Calculated properties

optB88-vdW predicts that A15 Cr3Si has a μ_spin(Cr) of 0.00 μB.
HSEsol gives alpha-MgH2 an average volume per atom of 9.9 Å³/atom. Experimentally, it has a volume of 10.27 Å³/atom (diffraction).